Calculated properties

Crystal & Space group & System & Method & Bulk elastic modulus [GPa] & expt. \\
\hline
SrMnO3 & Pm-3m & at 4.5 GPa & GGA-PBEsol & 208 & SrMnO3 (6-layer polytype, P63/mmc) at ambient pressure: bulk modulus 143.7 GPa (powder, synchrotron XRD in diamond anvil cell) \\
Ga$_{4}$AlAs$_{5}$ & Cm, no. 8 & - & GFN1-xTB (tight binding) & 56 & - \\
GaAl$_{4}$Sb$_{5}$ & Cm, no. 8 & - & MACE-MPA-0 (machine-learned potential) & 53 & - \\
In$_{2}$GaPAs$_{2}$ & P3m1, no. 156 & - & PET-OMAD-S (machine-learned potential) & 60 & - \\
Zn$_{2}$STe & R3m, no. 160 & - & DFT-LDA & 66 & - \\
rhombohedral potassium hexafluoroarsenate(V) & - & - & DFT-LDA & 37 & - \\
1T-SnSSe & - & - & DFT-LDA & 44 & - \\
vanadium(IV) oxide & P2$_{1}$/c, no. 14 & - & PET-OMat-S (machine-learned potential) & 214 & bulk modulus 194 GPa (monoclinic M1, single crystal, 300 K, single-crystal XRD equation of state) \\